Calculated properties

crystal; space group; case; theory; remark; formation energy [eV per atom]; measured
AlHfN2F; P-6m2, hexagonal; -; LDA; doubtful: it includes the strain energy of another functional's geometry; -1.84; -
TaMoSe4; -; two-dimensional structure; MS2; doubtful: it includes the strain energy of another functional's geometry; -0.73; -
Rh2NiCu; Cm, monoclinic; -; PET-OMat-S (machine-learned potential); -; 0.08; -
AgCuO4; Amm2, orthorhombic; -; PBEsol; -; 0.17; -
ordered Hf0.25Zr0.25Ti0.5O2; C2/m, monoclinic; -; MACE-MPA-0 (machine-learned potential); -; -3.35; -
Sr5V4O15; P-3m1, trigonal; -; PBE+U; -; -2.88; -
ordered Ba0.5Sr0.5TiO3; Fm-3m, cubic; -; PBEsol; -; -3.27; -
Ta4Co7Cu; C2/m, monoclinic; -; LDA; doubtful: it includes the strain energy of another functional's geometry; -0.24; -
PtCoNiSi6; P3m1, trigonal; -; SevenNet-0 (machine-learned potential); -; -0.44; -
TlFeNbO4; P4322, tetragonal; -; PBE+U; -; -2.09; -
GaAl2Sb3; P-3m1; -; vdW-DF2; -; 0.04; -
Sr2Sn2As3Cl3; Cm, monoclinic; -; PBE; -; -1.05; -
La2Ru3Pt3B4; P6/mmm, hexagonal; -; PBEsol; -; -0.52; -
Li3TlCr2F12; P-3, trigonal; -; PBE+U; -; -2.90; -
ordered Zr0.25Ti0.75Si0.75Ge0.25; Pm, monoclinic; -; r2SCAN+rVV10; doubtful: it includes the strain energy of another functional's geometry; -0.80; -
Mn3B2O6; Pnnm, orthorhombic; -; PBE+U; -; -2.43; -
La2FeAlO6; C2/m, monoclinic; -; PBE; -; -2.82; -
CsRu2O6; Fd-3m, cubic; -; PBE; doubtful: it includes the strain energy of another functional's geometry; -1.08; -
Ta3WSe8; Cmmm, orthorhombic; -; r²SCAN; -; -0.56; -
titanium monosulfide; P63mc, hexagonal; -; PBEsol; -; -1.07; TiS (P63/mmc): formation enthalpy -269.8 kJ/mol (thermochemical tables of Kubaschewski et al.)
TiVO4; I-4m2, tetragonal; -; LDA; -; -3.06; -
ordered NiSi0.25Ge0.75; Pmn21, orthorhombic; -; WC; doubtful: it includes the strain energy of another functional's geometry; -0.41; -
Ga3Te; Fm-3m, cubic; -; LDA; -; 0.11; -
KCdLuH6; P3m1, trigonal; -; SevenNet-0 (machine-learned potential); doubtful: it relaxed to a cell whose proportions differ from the given one's by over 8%; -0.09; -
silicon carbide; P-6m2, hexagonal; -; PBE; -; -0.09; SiC (3C, F-43m): formation enthalpy -62.7 kJ/mol (298 K)
Heusler MnPd2Sb; Fm-3m, cubic; -; MS2; doubtful: it includes the strain energy of another functional's geometry; -0.45; -
ScBiO3; R32, rhombohedral; -; MACE-MPA-0 (machine-learned potential); -; -2.45; -
ordered Cd0.5Hg0.5Te; R3m, rhombohedral; -; PBEsol; -; -0.27; -
HfTaN2; P-6m2, hexagonal; -; r²SCAN; doubtful: it includes the strain energy of another functional's geometry; -1.58; -
ordered BaCd0.5Hg0.5Te2; Pmn21, orthorhombic; -; PBE; doubtful: it includes the strain energy of another functional's geometry; -1.00; -
LiAgF2; Pmn21, orthorhombic; -; PBE+D3; -; -2.03; -
TiTaSiGe; Pmn21, orthorhombic; -; PBE; -; -0.33; -